Computed values

Ba2Pd3PtTl2In2 (100) [Pm] / RPBE (remark: on the PdIn side of (100), C next to Pt, O to Ba) / barrier to splitting gaseous CO2 in RPBE: 0.050 eV / transition-state energy for splitting CO2 in RPBE: 0.05 eV
SrSnO3 [I4/mmm] / r²SCANh / formation energy: -2.47 eV per atom
CaSb2Te4 [R-3m], temperature: 300, doping: 20 / a constant relaxation time in r²SCAN with spin-orbit coupling / Seebeck coefficient with 10²⁰ electrons per cm³ at 300 K from the bands alone: -54 μV/K / Seebeck coefficient with 10²⁰ holes per cm³ at 300 K from the bands alone: 81 μV/K
Ag2CdGeSe4 [I-4], neutral germanium monovacancy (VGe), Ge-rich / r²SCAN+rVV10 / formation energy: 3.24 eV
ZrZnAs2 [Pmmn], (001) surface, slab: large / the study of adsorption in BEEF-vdW (on RPBE's structures) / spread of the adsorption energy of H over BEEF-vdW's ensemble: 0.07 eV / spread of the adsorption energy of OH over BEEF-vdW's ensemble: 0.28 eV / spread of the adsorption energy of H less that of OH over BEEF-vdW's ensemble: 0.29 eV
PtInSn (111) [F-43m] / RPBE / adsorption energy of C by RPBE: 4.60 eV / adsorption energy of CH3 by RPBE: 0.92 eV / adsorption energy of C less that of CH3 by RPBE: 3.68 eV
Be2ZnP6 [P-1] / DFT (r2SCAN) / formation energy: -0.38 eV per atom
Na3Sb3O6(AsO4)2 [P2_1/c] / hybrid DFT (HSE06) / calculated least direct gap: 3.84 eV
V3Tc2 [I4/mmm] / DFT (r2SCAN) / net magnetic moment: 0.00 μB per atom
Zr7RhCdIn [P4/mmm] / DFT (r2SCAN) / volume: 21.3 Å³ per atom
Li6MgO4 [Fd-3m] / DFT (r2SCAN) / bulk modulus: 85 GPa
MgCdS2 [P-4m2] / HSEsol / net magnetic moment: 0.00 μB per atom
Cs3Cu2Br5 [Pnma] / r²SCAN+rVV10 / volume: 34.6 Å³ per atom [measured: volume 35.68 Å³/atom (diffraction)]
Ac3AlO6 (100) [P2_1/c] / DFT (r2SCAN) / surface energy: 0.77 J/m²
Ge5SeS4 [Cm] / DFT (r2SCAN) / net magnetic moment: 0.00 μB per atom
ScNiCu [I4mm] / DFT (r2SCAN) / volume: 14.2 Å³ per atom